r2SCAN+rVV10 predicts that monoclinic KOsOBr₄ (C2/m, no. 12) has an elastic constant (C11) of 30.2 GPa, an elastic constant (C12) of 8.1 GPa, an elastic constant (C13) of 9.3 GPa, an elastic constant (C22) of 213 GPa, an elastic constant (C23) of 14.4 GPa and an elastic constant (C33) of 42.1 GPa. r2SCAN+U+rVV10 predicts that orthorhombic Rb₂CuBr₃Cl (Immm, no. 71) has a net magnetic moment of 0.1 μB per atom. r2SCAN+rVV10 predicts that monoclinic IrHCl₆ (C2/m, no. 12) has a field gradient Vzz (H) of 0.49 ×10²¹ V/m², a field gradient's asymmetry (H) of 0.45, a quadrupole coupling size (H) of 0.034 MHz and a highest NQR line (H) of 0.029 MHz. r2SCAN+rVV10 gives rhombohedral KBiZn₂Cl₈ (R3̄, no. 148) a formation energy of -1.5 eV per atom. r2SCAN gives trigonal Ba₃YPt₂O₉ (P3̄m1, no. 164) a resistivity times mean free path along worst axis of 51.9 ×10⁻¹⁶ Ω m² and a spin polarisation of current of -99 %. r2SCAN predicts that tetragonal ordered Pt₃Sn₀.₅Ge₀.₅ (P4/mmm, no. 123) has a states at Fermi level with spin-orbit coupling of 0.40 per eV per atom. HSE06 predicts that calciotantite (CaTa₄O₁₁) has a calculated least direct gap of 5.22 eV, a calculated band gap with spin-orbit coupling of 4.93 eV and a calculated least direct gap with spin-orbit coupling of 5.09 eV. As measured, it has a band gap of 4.4 eV (powder). r2SCAN predicts that monoclinic Ag₅SF₂ (Cm, no. 8) has a formation energy of -0.6 eV per atom. r2SCAN predicts that RbZn3(CO3)4 (R32) has a field gradient Vzz (Rb) of -7.40 ×10²¹ V/m², a field gradient's asymmetry (Rb) of 0.00, a quadrupole coupling size (Rb) of 23.9 MHz, a highest NQR line (Rb) of 11.9 MHz, a field gradient Vzz (Zn) of 2.53 ×10²¹ V/m² and a field gradient's asymmetry (Zn) of 0.36. r2SCAN predicts that Ba3Rh2Sn4 (C2/m) has a bulk modulus of 44 GPa. r2SCAN+rVV10 gives Na3NbSe4 (P-43m) an electron density of states mass of 4.1 m_e, an effective density of conduction states at 300 K of 2e+20 per cm³, a distance to the next conduction band of 0.00 eV, a hole mass of 4.4 m_e, a hole density of states mass of 8.1 m_e and an effective density of valence states at 300 K of 5.8e+20 per cm³. r2SCAN predicts that hexagonal LaNi₃GaB (P6/mmm, no. 191) has an electrons per atom (filled shells, La 5d) of 2.4, a band centre from the Fermi level (filled shells, La 5d) of -3.12 eV, an electrons per atom (filled shells, La 4f) of 0.2, a band centre from the Fermi level (filled shells, La 4f) of -2.24 eV, an electrons per atom (filled shells, Ni 3d) of 8.8 and a band centre from the Fermi level (filled shells, Ni 3d) of -2.41 eV. r2SCAN predicts that cubic V₆FeNi (Pm3̄, no. 200) has a net magnetic moment of 0.0 μB per atom. r2SCAN predicts that Ba4CdIn (P4/mmm) has an interband ε2 (3 eV) of 4.9 and an interband ε2 (5 eV) of 2.4. r2SCAN predicts that monoclinic Rb₂Cr₂O₇ (P2₁/c, no. 14) has a formation energy of -2.0 eV per atom. r2SCAN gives tetragonal In₂GaSn (P4/mmm, no. 123) an absorption of a small sphere in water (400 to 700 nm) of 3.8 μm²/μm³ and an absorption of a small sphere in water (700 to 1350 nm) of 1.3 μm²/μm³.